Calculated properties

famatinite (Cu₃SbS₄), +2% isotropic strain within the (001) plane
functional: r2SCAN meta-GGA
unit-cell parameter a: 5.479 Å
c lattice constant: 10.46 Å
density: 4.659 g/cm^3
mean distance to the closest neighbouring atom: 2.319 Å
minimum first-shell distance around S: 2.298 Å
first-shell S bond distance (max.): 2.449 Å
experiment: unstrained Cu3SbS4 (famatinite, I-42m): a = 5.384, c = 10.77 Å (299 K, X-ray diffraction), density = 4.57 g/cm³

cubic LaAlO₃, -1% isotropic strain within the (001) plane
functional: optB86b-vdW
average volume per atom: 11 Å³ per atom
experiment: unstrained LaAlO3 (Pm-3m): volume = 11.11 Å³/atom (diffraction)